{"formula": "Ba3Bi2O9Te", "sg": "P-3c1", "xc": "r2SCAN+rVV10", "formation energy [eV per atom]": -2.2}
{"formula": "B20 MnSi", "sg": "P213", "xc": "PET-OMat (a learned potential that was trained on PBE), at its own relaxed structure and not DFT's", "formation energy [eV per atom]": -0.5, "measured": "formation enthalpy = -14.48 kcal/mol, or -0.314 eV/atom (298 K)"}
{"formula": "Yb2Ni12P7", "sg": "P-6", "xc": "LDA", "volume [Å³ per atom]": 12, "measured": "volume = 12.36 Å³/atom (diffraction)"}
{"formula": "indium antimonide InSb", "xc": "PBE+D3", "isotropic shear modulus [GPa]": 19.9, "isotropic Young's modulus [GPa]": 51.5, "isotropic Poisson's ratio": 0.293, "elastic constant C11 [GPa]": 58.7, "elastic constant C12 [GPa]": 32.9, "elastic constant C13 [GPa]": 32.9, "measured": "shear modulus = 22.1 GPa (isotropic average of measured elastic constants), Young's modulus = 61.9 GPa (zincblende, isotropic polycrystal average), Poisson's ratio = 0.27 (sphalerite), C11 = 67.2 GPa (single crystal, 298 K, adiabatic), C12 = 36.7 GPa (zincblende, 298 K)"}